[r2SCAN+U] tetragonal Ba4NiO5 in P4/nmm, no. 129: shear modulus = 39 GPa, Young's modulus = 102 GPa
[r2SCAN+U] monoclinic F5FeSc in C2/c, no. 15: atomic volume = 13.4 Å³/atom
[Boltzmann equation in PET-MAD, on a structure that the potential relaxed and DFT didn't] orthorhombic Be2GaGeN3O in Pmn21, no. 31, temperature: 300, grain: 20: mean phonon thermal conductivity κph at 300 K and 20 nm grain size from the Boltzmann transport equation with a machine-learned interatomic potential = 2.66 W/mK
[vdW-DF-cx] tetragonal lanthanum diselenide in P4/nmm, no. 129: calculated bandgap energy = 0.00 eV; vs expt.: LaSe2 (P21/c): band gap = 1.06 eV (film, optical transmission)
[r2SCAN+U] tetragonal CsFeO2 in I-42d, no. 122: energy gain of the FM state over the most stable alternative spin configuration = -344 meV per magnetic atom
[r2SCAN] orthorhombic Br5Cu2In6O5 in Immm, no. 71: formation energy = -1.20 eV/atom
[G0W0 with spin-orbit coupling] cubic AsBO3 in P213, no. 198: calculated bandgap energy = 8.51 eV
[r2SCAN] orthorhombic Ca3O8Sc4 (130) surface in Cmcm, no. 63: electron work function = 2.67 eV
[r2SCAN] cubic AsCoGa in F-43m, no. 216: net spin moment = 0.00 Bohr magnetons per atom
[HSE06] FeSb2 in Pnnm: calculated bandgap energy = 0.00 eV; vs expt.: band gap = 0.03 eV (marcasite, single crystal, electrical resistivity)
[HSE06+D3] PbSnS2 in Pmc21: formation energy = -0.57 eV/atom
[r2SCAN] orthorhombic Pd2ScSi in Cmcm, no. 63: formation energy = -0.94 eV/atom
[r2SCAN+U] orthorhombic Cu2O5Sr2 in Pnma, no. 62: formation energy = -1.76 eV/atom
[r2SCAN+D4] hexagonal zirconium dichloride in P63/mmc, no. 194: atomic volume = 21.9 Å³/atom; vs expt.: ZrCl2 (R3m): volume = 21.33 Å³/atom (diffraction)
[r2SCAN] monoclinic ordered W0.5Mo0.5O3 in Pc, no. 7: crystal density = 5.91 g/cm3, decomposition energy ΔEd (compound minus competing phases) = 4 meV atom⁻¹, E_coh per atom = 6.02 eV/atom
[the Bethe-Salpeter equation for an X-ray absorption spectrum (on r2SCAN's bands)] Si2BO4N in P63/m, element: N: X-ray absorption cross section at the first maximum of the nitrogen K edge from the Bethe–Salpeter equation = 2.30 Mb
[r2SCAN] trigonal Al2CGa in P-3m1, no. 164: formation energy = 0.07 eV/atom
[r2SCAN+rVV10] Cs3AsTe3 in C2/c: atomic volume = 44.0 Å³/atom
[r2SCAN] PbSi2O6 in C2/c: ε_elec from r2SCAN = 3.45
[Boltzmann equation in PET-MAD, on a structure that the potential relaxed and DFT didn't] PbZrSe3 in Pnma, temperature: 300: MLIP-BTE mean free path Λ50 at 50% thermal conductivity accumulation at 300 K = 8.4 nm
[MPB, on r2SCAN with the gap of HSE06] monoclinic Ba3GeO18Pb3Ti5 in Cm, no. 8: minimum pitch between two waveguides at 532 nm = 708 nm
[r2SCAN+rVV10] tetragonal BaGeP2 in I-42d, no. 122, temperature: 300: lattice thermal conductivity along the c axis at 300 K (BTE, r2SCAN) = 1.16 W/mK
[r2SCAN+rVV10] In3AlGeSiAs4 in Pmn21: crystal density = 5.04 g/cm3, decomposition energy ΔEd (compound minus competing phases) = 30 meV atom⁻¹, E_coh per atom = 3.59 eV/atom
[r2SCAN] TiV2Mo6 in P-31m, (3-1-21) surface: electron work function = 4.31 eV
[r2SCAN+U+rVV10] MnZrCl4 in P3m1: net spin moment = 0.00 Bohr magnetons per atom
[phonons alone in PBEsol, at 300 K] tetragonal Ba5Nb2O9 in I4/mmm, no. 139: electron mean free path λ (300 K) = 13.9 nm
[HSE06] trigonal Be4GeTe5 in P3m1, no. 156: calculated bandgap energy = 1.09 eV
[r2SCAN+U+V] trigonal Cl6Mg2Ti in P-31m, no. 162, element: Ti: average linear-response Hubbard U (r2SCAN) = 4.61 eV, mean extended Hubbard parameter V for metal–ligand pairs (r2SCAN, linear response) = 0.37 eV
[r2SCAN+rVV10] In3As2P in P3m1: net spin moment = 0.00 Bohr magnetons per atom
[AMSET without the carriers' screening of phonons (r2SCAN's bands fitted to HSE06's, with spin-orbit coupling)] monoclinic Cu3NaSe4Ti in Cm, no. 8: n-type carrier mobility at 900 K computed with AMSET = 1 cm²/Vs, AMSET-calculated power factor (PF) at 900 K, maximised over electron concentration = 2.7 μW/(cm K²), Seebeck coefficient calculated with AMSET at 900 K and an electron concentration of 10¹⁹ cm⁻³ = -561 uV/K, peak dimensionless figure of merit for electron carriers at 900 K with an assumed phonon thermal conductivity κph = 0.23, electron mobility μe at 900 K along the second-highest-mobility axis (AMSET) = 1 cm²/Vs, 1/τ_POP (electrons, pure crystal, 900 K) = 460.4 per ps
[r2SCAN+rVV10] cubic CdHgIn4Se8 in F-43m, no. 216: atomic volume = 26.4 Å³/atom
[Boltzmann equation in r2SCAN+U] monoclinic O4WZn2 in C2/c, no. 15: wave-like tunneling fraction of the lattice thermal conductivity at 300 K from the Boltzmann transport equation with r2SCAN+U = 21.95 %, κ_lat anisotropy ratio (max/min) at 300 K from BTE calculations using r2SCAN with a Hubbard U correction = 2.48, smallest principal value of the lattice thermal conductivity tensor at 300 K from the Boltzmann transport equation with r²SCAN+U = 0.93 W/mK, mean relative phonon linewidth at 300 K (BTE, r2SCAN+U) = 7.45 %, κl,avg (300 K, phonon BTE, r2SCAN+U) = 1.66 W/mK